Simulation summary

La2ScTiO6 in No. 123, at a pressure of 8 GPa | PET-OMat-S (machine-learned potential) | atomic volume: 12 Å3/atom
NaSb in No. 216 | PET-OMat-S (machine-learned potential) | atomic volume: 47 Å3/atom; vs measured: NaSb (P21/c): volume = 29.80 Å³/atom (diffraction)
HfTa2Nb2C5 in No. 44, (001)-plane biaxial strain: +3% | PET-OMAD-S (machine-learned potential) | atomic volume: 12 Å3/atom
CrNbO4 in No. 65 | DFT (PBEsol) | atomic volume: 11 Å3/atom
YRuBi in F-43m | SevenNet-0 (machine-learned potential) | atomic volume: 24 Å3/atom
ordered AlSb0.75As0.25 in No. 38, (001)-plane biaxial strain: -0.8% | PET-OMAD-S (machine-learned potential) | atomic volume: 27 Å3/atom
NaCu3O2 in No. 166 | DFT (PBEsol) (remark: doubtful) | atomic volume: 14 Å3/atom
ordered Sr0.5Ba0.5F2 in No. 123 | DFT (PBE) | atomic volume: 19 Å3/atom
InBSCl4 in F-43m | DFT (PBEsol) | atomic volume: 24 Å3/atom
ordered Ba0.5Sr0.5TiO3 in No. 123 | SevenNet-l3i5 (machine-learned potential) | atomic volume: 13 Å3/atom
VSn2S2Se4 in No. 8, (001)-plane biaxial strain: +1.5% | PBE+D3(BJ) | atomic volume: 23 Å3/atom
Cu2PbO2 in No. 15 | WC | atomic volume: 15 Å3/atom; vs measured: volume = 15.08 Å³/atom (diffraction)
AsAl3B2N6 in No. 156 | PET-MAD-S 1.6 (machine-learned potential) | atomic volume: 9 Å3/atom
NbSiC2 in No. 156 | DFT (PBE) | atomic volume: 12 Å3/atom
LiAlPI in P63mc, +2% biaxial strain in the (0001) plane | PBE+D3 | atomic volume: 27 Å3/atom
Pd2MnNiO4 in No. 10 | DFT (PBEsol) | atomic volume: 11 Å3/atom